Calculated properties

r2SCAN+D4 predicts that rhombohedral Sr3Bi2O4Te2 (R-3m) has an electron effective mass m* of 0.48 mₑ.

PBEsol+U predicts that trigonal InMnVF6 (P312) has a highest spin moment of any atom of 4.673 μ_B.

HSE06 gives Mg3Zn3Se5Te (P3m1) a formation energy per atom of -1.08 eV atom⁻¹.

rVV10 gives UPt4Ag (F-43m) (remark: doubtful: the cells may be in different spin or electronic states, so their differences needn't come from the stated change) an electronic DOS in a window of about ±0.2 eV centered on the Fermi energy of 1.669 states/eV per atom.

PET-OMat-S (machine-learned potential) gives tetragonal LuPdSn2 (P4/nmm) a bulk modulus B of 67 GPa.

AK13 gives CrGaB2O6 (R-3) a magnetic moment of 0.30 μB/atom.

GW (G0W0 from HSE06) predicts that hexagonal BaCaAsH (P63mc) (same cell size and shape as BaCaPH) has a calculated bandgap energy of 2.87 eV.

PET-OMat-S+D3(BJ) (machine-learned potential) gives triclinic C20H18F2N2O4 (P-1) (external pressure of 1 GPa) (remark: doubtful) a lowest ω_opt(Γ) (< 0 if imaginary) of 47.00 1/cm.

In the lab, MgGeO3 (R-3) shows a highest zone-centre phonon of 719 cm⁻¹ (powder, 293 K, Raman spectroscopy). PBEsol predicts that rhombohedral magnesium metagermanate (MgGeO3) (R32) (remark: without LO-TO splitting) has a highest phonon wavenumber at q = 0 (without LO–TO splitting) of 705 1/cm.

r²SCAN predicts that orthorhombic NbSn2 (Fddd) (same cell size and shape as WSn2) has an electronic DOS in a window of about ±0.4 eV centered on the Fermi energy of 0.471 states/eV per atom, a shear modulus (VRH average) of 61.79 GPa, a Hill-averaged Young's modulus of 162.3 GPa, a Poisson's ratio νH in the Hill approximation of 0.314, a longitudinal wave speed cL in a polycrystal of 5.099 km/s and a shear sound speed (polycrystalline) of 2.657 km/s.

HSE06 predicts that tetragonal ZrRuFeSn (P4/nmm) (remark: doubtful: it includes the strain energy of another functional's geometry) has a ΔE vs. F-43m order of 5.650 meV atom⁻¹.

PBEsol+SOC predicts that tetragonal manganese dihydride (MnH2) (I4/mmm) (external pressure of 15 GPa) (remark: not the ground state) has a magnetic moment of 0.00 μB/atom.

PBEsol+DMFT gives trigonal V2CrS4Se2 (P3m1) a maximum PM-phase persistent d-shell moment of 0.479 μ_B, a max. d-shell μ_inst of 2.026 μ_B and a mass enhancement m*/m of 1.480.

PET-OMAD-S (machine-learned potential) predicts that trigonal Cd2Pb3SnS6 (P3m1) has a volume of 23.2 Å^3/atom.

WC gives orthorhombic AgZn5 (Cmmm) (-2.25% strain applied along the [010] axis) an electronic DOS in a window of about ±0.2 eV centered on the Fermi energy of 0.313 states/eV per atom.

r²SCAN predicts that monoclinic Sn8Ge3C5 (Pm) has a calculated bandgap energy of 0.00 eV.

PBEsol gives monoclinic CdBiP (C2) a volume of 26.8 Å^3/atom.

MACE-MPA-0 (machine-learned potential) predicts that monoclinic ReMoPSb3 (Cm) has a lowest ω_opt(Γ) (< 0 if imaginary) of 89.46 1/cm.

r²SCAN predicts that rhombohedral LaInSeTe (R3m) has a mh* (harmonic average over directions) of 0.274 mₑ, a shear modulus (VRH average) of 16.06 GPa, a Hill-averaged Young's modulus of 40.49 GPa, an elastic stiffness coefficient c11 of 55.07 GPa and an elastic stiffness coefficient c12 of 16.75 GPa.

MS-B86bl predicts that orthorhombic Sn2Ge3Se5 (Immm) has a volume of 24.3 Å^3/atom.

rVV10 predicts that monoclinic AsOF (P21) has a volume of 16.3 Å^3/atom.

PBEsol gives CaAg2Ge2 (I4/mmm) (+4.5% biaxial strain in the (001) plane) an electronic DOS in a window of about ±0.2 eV centered on the Fermi energy of 0.307 states/eV per atom, a strain energy per atom of 19.68 meV atom⁻¹ and an average in-plane stress (tensile positive) of 3.510 GPa.

HSE06+D3(BJ) predicts that hexagonal nickel diselenide (NiSe2) (P63mc) has an electronic DOS in a window of about ±0.2 eV centered on the Fermi energy of 0.310 states/eV per atom, a shear modulus (VRH average) of 29.00 GPa, a Hill-averaged Young's modulus of 76.81 GPa, an elastic stiffness coefficient c11 of 173.3 GPa, an elastic stiffness coefficient c12 of 76.20 GPa and an elastic stiffness coefficient c13 of 37.64 GPa.

HSE06 gives tetragonal BaLa5Se8 (I-4) (same cell size and shape as BaLa5S8) an electronic DOS in a window of about ±0.4 eV centered on the Fermi energy of 0.415 states/eV per atom.